Crystal	Symmetry	System	Method	Remark	Result	observed
Mg3ZnO4	R-3m	-	HSE03	-	calculated band gap Eg 4.9 eV	-
trigonal LiCAF	P3̄1c, trigonal	(0001) in-plane biaxial strain of +2%	PBE	-	strain component in the direction normal to (0001) -1.846 %	-
monoclinic SbBN₂	C2/m, monoclinic	at the lattice parameters of AlBN₂	rev-vdW-DF2	-	average nearest-neighbor distance ⟨dNN⟩ 1.616 Å; average distance from the Sb site to its 3 nearest neighbors 2.048 Å	-
cubic PtCo	Pm3̄m, cubic	-	vdW-DF-C09	-	magnetic moment per atom 1.1 μB/atom	PtCo (tetragonal, P4/mmm): saturation moment per atom 1.18 μB
rhombohedral Ge₇Si₃	R3m, rhombohedral	(0001) in-plane biaxial strain of -1.5%	PET-MAD-S 1.6 (machine-learned potential)	-	strain energy per atom 5.272 meV per atom; mean in-plane stress (negative in compression) -2.612 GPa	-
fluorite-type In₂Au	-	-	PET-OMat-S (machine-learned potential)	-	polycrystalline longitudinal elastic wave velocity vl 2.878 km/s; shear sound speed (polycrystalline) 1.545 km/s; ΘD (elastic) 176.9 K	Debye temperature 187 K
hexagonal HfW₃S₈	P6̄m2, hexagonal	-	GFN1-xTB (tight binding)	without LO-TO splitting	highest-frequency Γ mode without LO–TO splitting 425 cm-1	-
trigonal GeBi₂Sb₂Te₇	P3m1, trigonal	-	rev-vdW-DF2	-	a 4.346 Å; cell length c 23.82 Å; density 6.934 g/cm³; average nearest-neighbor distance ⟨dNN⟩ 3.055 Å; minimum first-shell coordination distance d_min of Bi 3.074 Å; longest Bi–X distance (X = first-shell neighbor) 3.271 Å	-
tetragonal HfZrO₄	P4̄m2, tetragonal	-	r2SCAN	-	calculated band gap Eg 4.8 eV	-
monoclinic TiSi₂O₆	C2, monoclinic	(001) in-plane biaxial strain of -0.75%	rigid-ion Morse (force field)	-	strain energy per atom 0.338 meV per atom; mean in-plane stress (negative in compression) -0.519 GPa	-
In5AlN4P2	Cm	+3.6% uniaxial strain along [100]	PBE	-	longest Al–X distance (X = first-shell neighbor) 2.045 Å; average lateral strain -1.031 %	-
Ru2Al3	I4/mmm	-	PBE	-	enthalpy of formation -0.7 eV per atom	-
orthorhombic Zn₂MgO₃	Imm2, orthorhombic	-	PBE	-	average volume per atom 12 Å³/atom	-
tin diselenide	-	nanosheet, biaxially strained in plane by +2%	HSE06@PBE	-	ionization energy 6.7 eV	-
V2O3	Pnma	-	MACE-MPA-0 (machine-learned potential)	-	average volume per atom 10 Å³/atom	V2O3 (R-3c): volume 9.88 Å³/atom (diffraction)
trigonal MoW₂NbS₈	P3m1, trigonal	-3% biaxial (0001) strain at constant perpendicular cell length	PBE+D3(BJ)	-	average nearest-neighbor distance ⟨dNN⟩ 2.399 Å; minimum first-shell coordination distance d_min of Mo 2.386 Å; longest Mo–X distance (X = first-shell neighbor) 2.386 Å	-
orthorhombic MoWO₆	Pmm2, orthorhombic	(001) in-plane biaxial strain of -1.2%	PBE	-	longest W–X distance (X = first-shell neighbor) 1.899 Å; strain component in the direction normal to (001) 1.694 %	-
tetragonal FeRbBr₄	P4/mmm, tetragonal	-	PBEsol	-	average volume per atom 34 Å³/atom	-
orthorhombic CrMo₂N₃	Cmc2₁, orthorhombic	(001) in-plane biaxial strain of -1.2%	PBEsol	-	near-Fermi-level density of states (DOS, window half-width ≈ 0.4 eV) 0.612 states/eV per atom; strain energy per atom 5.435 meV per atom; mean in-plane stress (negative in compression) -8.219 GPa	-
orthorhombic In₅Ni₆Pd	Imm2, orthorhombic	(001) in-plane biaxial strain of +2%	PW91	-	near-Fermi-level density of states (DOS, window half-width ≈ 0.4 eV) 0.630 states/eV per atom	-
AlGa3N2P2	P3m1	+2.4% biaxial strain in the (0001) plane	r2SCAN	-	N(EF) 0.053 states/eV per atom	-
SiPd	I-4m2	-	r2SCAN	-	calculated band gap Eg 0.0 eV	SiPd (B31, Pnma): band gap 0 eV (a metal, no gap)
W2Co2CS	Pmn21	-	PBE	-	enthalpy of formation 0.1 eV per atom	-
Ag2AuSn	Pm	-	PBE	-	average volume per atom 19 Å³/atom	-
trigonal SnEuN₂	P3m1, trigonal	(101̄0) in-plane biaxial strain of -1%	PBE	-	near-Fermi-level density of states (DOS, window half-width ≈ 0.2 eV) 1.093 states/eV per atom; average band velocity magnitude at EF 0.872 10⁵ m/s; spin polarization near EF 88.47 %; largest single-site spin moment (m_max) 6.332 μB; strain energy per atom 1.256 meV per atom; mean in-plane stress (negative in compression) -1.033 GPa	-
orthorhombic HfPbLi₂Se₄	Pmm2, orthorhombic	under 2 GPa pressure	WC	-	calculated band gap Eg 0.2 eV	-
PtNi3Si4	Pm	-1.5% biaxial strain in the (100) plane	PBE	-	average volume per atom 13 Å³/atom	-
ScInAl2N4	P3m1	at 1.5 GPa	MACE-MPA-0+D3(BJ) (machine-learned potential)	-	average volume per atom 12 Å³/atom	-
MnSb	P63/mmc	started as wurtzite	PBEsol	-	density 5.936 g/cm³; average nearest-neighbor distance ⟨dNN⟩ 2.663 Å; a 4.613 Å; cell length c 5.365 Å; minimum Mn–neighbor distance d_min 2.663 Å	density 6.9 g/cm³ (hexagonal, 298 K), a = 4.12, c = 5.78 Å (NiAs type, composition may deviate from nominal)
orthorhombic PdIrGe₂	Pmc2₁, orthorhombic	-	r2SCAN	-	a 3.635 Å; cell parameter along the b axis 6.266 Å; cell length c 5.577 Å; density 11.61 g/cm³; average nearest-neighbor distance ⟨dNN⟩ 2.473 Å	-
NiAl2	P-3m1	-0.8% uniaxial strain along [0001]	rev-vdW-DF2	-	lowest ω_opt(Γ) (< 0 if imaginary) 169.5 cm-1	-
trigonal AuAg₂Cl₃	P3̄m1, trigonal	-	PET-OMat-S (machine-learned potential)	-	enthalpy of formation -0.4 eV per atom	-